According to DFT-HSE06, the (101) surface of U3Si in I4/mcm (4.8 Å film) (remark: doubtful: it includes the strain energy of another functional's geometry) has a surface energy of 1.67 J/m2.
At the PET-MAD-S 1.6 (machine-learned potential) level, Sc6As5Se in C2/m, monoclinic (remark: without LO-TO splitting) shows a highest zone-center phonon of 259 cm-1.
According to DFT (LDA), Ba2SnGe in Amm2, orthorhombic has a density of states within about 0.2 eV of the Fermi level of 0.395 states/eV per atom, a mean Fermi velocity of 3.130 10⁵ m/s, a shear modulus (Hill average) of 17.95 GPa, a Young's modulus (Hill average) of 46.35 GPa, a Poisson's ratio (Hill average) of 0.291 and a longitudinal speed of sound in a polycrystal of 3.267 km/s.
According to WC, Sc2PSb in C2/m, monoclinic has a density of states within about 0.4 eV of the Fermi level of 0.276 states/eV per atom.
According to DFT-r2SCAN, the (110) surface of GeTe2 in I-42d (12.3 Å film) (remark: doubtful) has a work function of 4.96 eV.
At the DFT (LDA) level, Al3InSe4 in Cm, monoclinic (remark: doubtful: it includes the strain energy of another functional's geometry) shows a formation energy of -0.63 eV/atom.
According to DFT-r2SCAN, the neutral hafnium vacancy (site 1 of 2) in CaHf3Pd12 in P4/mmm, tetragonal (32-atom supercell) has a density of states within about 0.4 eV of the Fermi level of 0.600 states/eV per atom.
According to DFT-r2SCAN, the ZnAlPS (11-20) surface in R3m, rhombohedral (5.7 Å thick film) has a surface energy of 0.84 J/m2.
At the rVV10 level, HfPt2S2Se4 in P3m1, trigonal (remark: doubtful: the average over energy may be far from the value at the Fermi level itself, and can even change the other way) shows a density of states within about 0.4 eV of the Fermi level of 0.142 states/eV per atom.
According to DFT-PBEsol, the Pd2Te2SeS (100) surface in P21, monoclinic (18.3 Å thick film) has a mean distance to the nearest neighbour of 2.437 Å, a distance between the film's outermost nuclei of 17.77 Å and a shortest distance between two atoms of 2.290 Å.
According to optB88-vdW, a rhenium atom occupying a titanium lattice site in 1T-titanium disulfide (1/9 substitution) (remark: doubtful: it includes the strain energy of another functional's geometry) has a substitution energy of 3.55 eV.
According to SOGGA, Hf2Ti2SnS10 in C2/m, monoclinic has a hole mass (harmonic mean over directions) of 0.779 m_e.
Experiment gives GeF2 (P212121) a = 4.682, b = 5.158, c = 8.312 Å (diffraction, on the paper's own axes). According to r2SCAN+rVV10, germanium difluoride (GeF2) in P212121, orthorhombic has a lattice constant b of 5.118 Å.
At the HSEsol level, the V3Cr3Ge2 (10-10) surface in R32, rhombohedral (7.5 Å thick film) (remark: doubtful: it includes the strain energy of another functional's geometry) shows a surface energy of 3.06 J/m2.
At the r2SCAN+D3(BJ)-ATM level, Si substituting for Sn in Ag2Sn in C2/m (1 in 12) shows a density of states within about 0.4 eV of the Fermi level of 0.311 states/eV per atom.
According to DFT-HSE06, V2Au in Fmmm, orthorhombic has a bulk modulus of 204 GPa.
At the DFT-r2SCAN level, MgCdAgInS4 in Cm, monoclinic shows an electron effective mass of 0.18 m_e.
At the HLE17 level, AsTe2 in P-3m1, trigonal (remark: doubtful) shows a mean Fermi velocity of 8.565 10⁵ m/s.
According to DFT-PBEsol, Ba2NiCu in R3m has an elastic Debye temperature of 125.1 K.
At the DFT-HSE06 level, the CaMgLa2 (110) surface in P4mm, tetragonal (10.4 Å thick film) (remark: doubtful: it includes the strain energy of another functional's geometry) shows a surface energy of 0.65 J/m2.
At the DFT-HSE06 level, a neutral tin-on-indium antisite (site 2 of 4) in In9Sn2Bi in P4/mmm, tetragonal (24-atom supercell, referenced to the pure elements) (remark: doubtful: it includes the strain energy of another functional's geometry) shows a formation energy of 0.14 eV.
At the DFT-PBEsol level, cesium lead iodide dibromide (CsPbIBr2) in Cmc21, orthorhombic shows an electron effective mass of 0.52 m_e.
According to HSE12, a neutral O vacancy in CaMn7O12 in Im-3 (40-atom cell) (remark: not the ground state) has a net spin moment of the cell of 56 μB and a largest spin moment on one atom of 4.103 μB.
At the r2SCAN+D3(BJ) level, a free-standing 2D crystal of AlAsSiS in P3m1, trigonal (1-layer slab) shows an electron effective mass of 0.68 m_e.